## rhombohedral Na<sub>2</sub>SrGeS<sub>4</sub> (space group R3c)
GGA-PBE results
volume: 24.1 Å³ per atom
expt.: volume = 23.15 Å³/atom (296 K, diffraction)